DFT results

1. Cd$_2$Na$_2$RbCsO$_4$ (space group Cm): r2SCAN+D3(BJ) volume per atom 18.6 Å³/atom
2. Ga$_2$MgSe$_4$ (space group P-42m): PBEsol volume per atom 24.8 Å³/atom
3. SnPb$_3$S$_4$ (space group R-3m), +2.4% equibiaxial strain in (0001): LDA volume per atom 24.7 Å³/atom
4. Cu2ZnTiS2Se2 (space group Fmm2): PET-OMat-S+D3(BJ) (machine-learned potential) volume per atom 19.9 Å³/atom
5. B$_2$NP (space group Pmn2$_1$): r2SCAN volume per atom 8.7 Å³/atom
6. Ce₂FeCo₃P₄ (space group C222, no. 21): PBEsol volume per atom 13.8 Å³/atom
7. PtS (space group P42/mmc), -1% uniaxial strain along [100]: BEEF-vdW volume per atom 19.2 Å³/atom [lab value: unstrained PtS (P42/mmc): volume 18.36 Å³/atom (diffraction)]
8. ZrHfBa$_2$Si$_2$O$_{10}$ (space group P-1): r2SCAN volume per atom 13.7 Å³/atom
9. Cd$_3$Sn$_2$STe$_4$ (space group R3m): HSE06 volume per atom 35.7 Å³/atom
10. CaBiO2I (space group I4mm): r2SCAN volume per atom 21.6 Å³/atom
11. Ge2SSe3 (space group P-1): r2SCAN+rVV10 volume per atom 22.7 Å³/atom
12. Ga$_2$InBSb$_4$ (space group Pm), +2% equibiaxial strain in (001): MACE-MPA-0 (machine-learned potential) volume per atom 29.1 Å³/atom
13. Cr$_3$Ta$_4$ (space group P6/mmm): r2SCAN+rVV10 volume per atom 15.2 Å³/atom
14. P4Te3 (space group R-3m), at 1.5 GPa: r2SCAN+D3(BJ) volume per atom 21.5 Å³/atom
15. HfCo$_2$Si$_2$ (space group I4/mmm), +0.75% equibiaxial strain in (100): TM volume per atom 13.1 Å³/atom
16. FePtNi (space group I4mm): HSE06 (remark: doubtful: it relaxed to a cell whose proportions differ from the given one's by over 8%) volume per atom 13.1 Å³/atom
17. GaAl3SbAs3 (space group R3m), -2.4% uniaxial strain along [1-100]: PET-OMAD-S (machine-learned potential) volume per atom 23.9 Å³/atom
18. AgAuTi$_4$ (space group P4/mmm): BEEF-vdW volume per atom 17.5 Å³/atom
19. CuAgAsO$_4$ (space group I-4): r2SCAN+D3(BJ) volume per atom 13.2 Å³/atom
20. Ge$_4$S$_2$SeTe (space group Cm), under 1 GPa pressure: r2SCAN volume per atom 23.0 Å³/atom
21. GaNiTa (space group F-43m), -1% equibiaxial strain in (001): TPSS volume per atom 15.3 Å³/atom
22. MoW$_4$Nb (space group C2/m), -1.5% [010] uniaxial strain: HSE06 volume per atom 15.9 Å³/atom
23. BiLiSr (space group P-6m2): PET-OMat-S (machine-learned potential) volume per atom 30.9 Å³/atom
24. Ba2Ga2AlSi (space group P-4m2): HSE06 volume per atom 28.0 Å³/atom
25. GaN, +1% equibiaxial strain in (10-10): GAM volume per atom 12.3 Å³/atom [lab value: unstrained GaN (P63mc): volume 11.52 Å³/atom (diffraction)]
26. HgMg5S3Se3 (space group P3m1): LDA volume per atom 24.0 Å³/atom
27. InTlS (space group Cmcm): PET-MAD-S 1.6 (machine-learned potential) volume per atom 27.7 Å³/atom
28. Ti$_3$C$_2$N (space group I4/mmm): MS-PBEl volume per atom 10.0 Å³/atom
29. InSc$_2$N$_3$ (space group I4/mmm), +1.5% equibiaxial strain in (001): PET-MAD-S 1.6 (machine-learned potential) volume per atom 12.0 Å³/atom
30. NbZrC (space group R3m): PBEsol volume per atom 15.2 Å³/atom
31. Ni$_2$BaP$_2$ (space group I4/mmm): r2SCAN volume per atom 18.4 Å³/atom
32. Hf$_5$Se (space group C2/m): r2SCAN volume per atom 21.0 Å³/atom